First-principles data

Within r2SCAN+rVV10, MoCoTe4 (P6_3/mmc) is found to have a volume of 24.4 Å³ per atom.
The (010) surface of Li2CaB3 (Cmcm) was studied in r2SCAN+rVV10, where its work function equals 2.76 eV.
Within r²SCAN, HoOCl (P4/nmm) is found to have a volume of 16.6 Å³ per atom. When it is measured, the volume is 16.68 Å³/atom (diffraction).
Mo2NbHg2CsTe2Se4 (Cm) was studied in r2SCAN+rVV10, where its magnetic moment equals 0.00 μB per atom.
InBi4S7 (Cm) was studied in G0W0 from r2SCAN, where its lifetime of electrons at 2 eV by G0W0 equals 3.6 fs, its inelastic mean free path of electrons at 2 eV by G0W0 equals 0.9 nm, its inelastic mean free path of electrons at 5 eV by G0W0 equals 0.8 nm, its lifetime of holes at 2 eV by G0W0 equals 16.7 fs and its inelastic mean free path of holes at 2 eV by G0W0 equals 2.9 nm.
Al2Ba3Ge4 (P31m) was studied in r²SCAN, where its logarithmic mean energy of the phonons that couple in r2SCAN equals 9.1 meV, its London penetration depth without defects in r2SCAN equals 109 nm, its coherence length without defects in r2SCAN equals 34 nm, its spread of the superconducting gap over the Fermi surface in r2SCAN equals 42 % and its product of λ and the phonons' mean square energy in r2SCAN equals 152 meV².
Within r2SCAN+U, HgCu2O2 (P4_12_12) is found to have a formation energy of -0.52 eV per atom.
AuCu3-type In3Sc was studied in r2SCAN, from the Fermi surface, where its mean plasma frequency equals 6.17 eV.